At the HSE06+D3 level, Ag2PbSeS2 (space group Cmc2_1) shows an atomic volume of 25.4 Å³/atom.
According to r²SCAN, Cs2NdP5O15 (space group Cc) has an atomic volume of 15.1 Å³/atom.
According to r²SCAN, Mg2Ga2Se2S3 (space group P1) has an atomic volume of 23.6 Å³/atom.
According to HSE06+D3, CuC2NH5I (space group C2/c) has an atomic volume of 11.4 Å³/atom. As measured, it has a volume of 12.16 Å³/atom (90 K, diffraction).
According to r²SCAN, Sr3Ta4O12 (space group Im-3) has an atomic volume of 13.4 Å³/atom.
According to r²SCAN, Cr2TeO6 (space group P4_2/mnm) has an atomic volume of 10.4 Å³/atom. Experiment gives Cr2TeO6 (P42/mnm) a volume of 10.35 Å³/atom (diffraction).
According to r2SCAN+rVV10, In2Se3 (space group P-3m1) has an atomic volume of 25.9 Å³/atom. Experimentally, In2Se3 (R-3m) has a volume of 27.85 Å³/atom (diffraction).
According to r²SCAN, Mg2Cu3Si (space group P63/mmc) has an atomic volume of 13.9 Å³/atom.
At the r2SCAN+rVV10 level, Sn4SbTe3 (space group R-3m) shows an atomic volume of 30.6 Å³/atom.
According to r2SCANh, BaAuO2 (space group C2/m) has an atomic volume of 17.9 Å³/atom.
According to r²SCAN, RbErZnSe3 (space group Cmcm) has an atomic volume of 28.4 Å³/atom.
According to r2SCAN+rVV10, CaAu2 (space group Imma) has an atomic volume of 21.9 Å³/atom. When it is measured, the volume is 21.88 Å³/atom (diffraction).
At the r2SCAN+rVV10 level, Ba2HgSe3 (space group Pnma) shows an atomic volume of 31.1 Å³/atom.
At the r²SCAN level, ZrNb2O6 (space group P4_2/mnm) shows an atomic volume of 12.2 Å³/atom.
At the r²SCAN level, KBa8Pt4 (space group C2/m) shows an atomic volume of 46.8 Å³/atom.
According to r2SCAN+rVV10, Sc4GaTe3 (space group P2/c) has an atomic volume of 24.4 Å³/atom.
At the r²SCAN level, C2S (Ca2SiO4) (space group P-3m1) shows an atomic volume of 13.9 Å³/atom. When Ca2SiO4 (P21/c) is measured, the volume is 12.36 Å³/atom (diffraction).
According to r2SCAN+rVV10, Sc2BiTe (space group R-3m) has an atomic volume of 26.0 Å³/atom.
At the r²SCAN level, LaGaTe2 (space group R-3m) shows an atomic volume of 34.8 Å³/atom.
At the r²SCAN level, ScHf2Sn (space group P4/mmm) shows an atomic volume of 21.7 Å³/atom.
At the r²SCAN level, MgZrAl2 (space group P4/mmm) shows an atomic volume of 18.3 Å³/atom.
At the r²SCAN level, MgSiTeO6 (space group P-31c) shows an atomic volume of 10.2 Å³/atom.
At the r2SCAN+rVV10 level, SrLa4Te5 (space group I4/mmm) shows an atomic volume of 34.2 Å³/atom.
According to HSE, BaSrNBr (space group R3m) has an atomic volume of 26.8 Å³/atom.